Calculated properties

At the DFT (r2SCAN) level, orthorhombic CsSbTeO6 (space group Imma, No. 74) shows a calculated E_g of 1.61 eV.
At the hybrid DFT (HSE06) level, tetragonal Al2CuAsSe2 (space group I-4m2, No. 119) shows a calculated E_g of 1.83 eV.
At the Ziman's formula (on r2SCAN's electron-phonon coupling, with PBEsol's spin-orbit correction) level, cubic Mo3Ta (space group Fm-3m, No. 225) shows a relative increase in electron-phonon resistivity with temperature at 300 K in r²SCAN (spin-orbit correction included, if any) of 0.382 % per K.
At the DFT (r2SCAN) level, the (321) surface of Nb5AlSn2 (space group I4/mcm) shows a surface energy σ of 2.01 J/m2.
At the DFT (r2SCAN) level, hexagonal Rh6ScSiP3 (space group P-6, No. 174) shows a lowest principal resistivity ρ_min at 300 K (phonon scattering only) of 116.80 uOhm cm.
At the linear response in r2SCAN level, tetragonal In2AsS (space group P4/mmm, No. 123) shows an EPC constant λ calculated with r2SCAN of 0.47.
According to r2SCAN, for the best-conducting or the mean polarisation, cubic perovskite MoNaO3 has a lowest plasmon energy for the electric field along the most conductive direction or averaged over directions of 2.26 eV.
At the AMSET without the carriers' screening of phonons (r2SCAN's bands fitted to HSE06's, with spin-orbit coupling) level, tetragonal Zn4MgS5 (space group I-4, No. 82) (temperature: 600, bands: hse06, carriers: electrons, doping: 19) shows an n-type Seebeck coefficient S (10¹⁹ cm⁻³, 600 K, AMSET) of -197 uV/K, an AMSET-calculated power factor (PF) at 600 K, maximised over electron concentration of 3.5 μW/(cm K²), an n-type PF_max at 600 K (AMSET, best axis) of 3.5 μW/(cm K²), a ratio of the maximum n-type power factor along the best axis to the worst-axis power factor at the same carrier concentration (AMSET, 600 K) of 1.0 and a maximum figure of merit zT under electron doping at 600 K using an assumed lattice thermal conductivity of 0.18.
According to DFT (r2SCAN), cubic SnFeCu6S8 (space group F-43m, No. 216) has a bulk modulus of 83 GPa.
According to r2SCAN's bands fitted to HSE06's (with spin-orbit coupling), tetragonal AlGaCu2Te4 (space group I-4, No. 82) has an energy gap E_g of the band structure used, at the HSE06+SOC level of 1.39 eV.
At the r2SCAN+rVV10 level, 1T-titanium diselenide shows a calculated E_g of 0.00 eV. Experiment gives it a band gap of 0.08 eV (1T, normal (undistorted) phase, single crystal, ARPES).
At the hybrid DFT (HSE06) level, GaAl3As4 (space group P-43m) shows a heat of formation of -0.57 eV/atom.
At the DFT (r2SCAN) level, hexagonal Au2Mg3Tm (space group P-62m, No. 189) shows an E_p,mid/E_p,max of the three principal plasma energies of 0.86, an integrated solar absorptance A_sol of an optically flat surface of 29 %, a light transmittance τ_v of a layer of thickness 10 nm under daylight illumination of 24 %, a quasi-static Q_LSPR (−ε_1/ε_2) at 633 nm of 0.72, a reflectivity at 633 nm of 69 % and a polarization contrast in reflectance at 633 nm of 1 points.
According to Boltzmann equation in r2SCAN+rVV10, orthorhombic Zn5Se4S (space group Imm2, No. 44) has a relative coherence contribution to the lattice thermal conductivity at 300 K (BTE, r2SCAN) of 1.55 %, a maximum-to-minimum directional phonon thermal conductivity ratio at 300 K from vdW-corrected r²SCAN of 1.17, a smallest principal value of the lattice thermal conductivity tensor at 300 K from r²SCAN with van der Waals interactions of 13.59 W/m·K, a r2SCAN+vdW average phonon linewidth-to-frequency ratio at 300 K of 1.2 % and an average κ_L at 300 K (BTE, r2SCAN) of 14.78 W/m·K.
According to rev-vdW-DF2, tetragonal ZnNaAs (space group P4/nmm, No. 129) has a heat of formation of -0.43 eV/atom.
At the AMSET without the carriers' screening of phonons (r2SCAN's bands fitted to HSE06's, with spin-orbit coupling) level, cubic Sc4C3 (space group I-43d, No. 220) shows a polar optical phonon (POP) fraction of intrinsic hole scattering at 900 K of 98 %, a thermoelectric power factor (PF) anisotropy ratio, best/worst axis, with hole doping optimized for the best axis (AMSET, T = 900 K) of 1.0, a p-type PF_max (AMSET, best axis, 900 K) of 32.0 μW/(cm K²), a σ (p = 10¹⁹ cm⁻³, 900 K, AMSET) of 122 S/cm and a hole mobility at p = 10¹⁹ cm⁻³ and 900 K (AMSET) of 76 cm²/Vs.